ZrVAl2 (space group I4/mmm)
functional: r2SCAN meta-GGA
ρ(300 K): 18.6 μΩ cm

YCo2Ni2Sn (space group Cmmm)
functional: SCAN+rVV10
mean atomic volume: 15.3 Å^3/atom

Hg2 Mg1 Pb1 S4 (space group Cm, #8)
functional: r2SCAN meta-GGA
electron band mass: 0.18 m0

Al1 Mo1 Zn2 (space group P4/mmm, #123), shear strain of +4.5% between the [100] and [001] directions
functional: PET-OMAD-S (machine-learned potential)
lowest ω_opt(Γ) (< 0 if imaginary): 164.5 cm^-1

Ti4CdC2P (space group P-6m2)
functional: DFT (PBEsol)
remark: without LO-TO splitting
ω_max(Γ): 620 cm^-1

wurtzite gallium(III) arsenide (space group P63mc, #186), (11-20)-plane biaxial strain: -1.5%
functional: PET-OMAD-S+D3(BJ) (machine-learned potential)
remark: without LO-TO splitting
ω_max(Γ): 273 cm^-1
measured: GaAs (P63mc): highest zone-centre phonon = 267 cm⁻¹ (nanostructure, Raman scattering at room temperature)

indium vanadate (InVO4) (space group I41/a, #88)
functional: r2SCAN+D3(BJ)
lowest ω_opt(Γ) (< 0 if imaginary): 133.7 cm^-1
ε∞ (isotropic average): 5.320
n∞ (orientational average): 2.307
birefringence n∥ − n⊥ relative to the optic axis: -0.139

ordered CdSn0.5Si0.5As2 (space group I-42m, #121), ε_[100] = +1.2%, uniaxial
functional: DFT (PBEsol)
density of electronic states g(E) within roughly 0.2 eV on either side of the Fermi level: 0.106 states/eV per atom
energy relative to the unstrained structure: 0.501 meV per atom
σ_uniaxial (tensile > 0): 0.526 GPa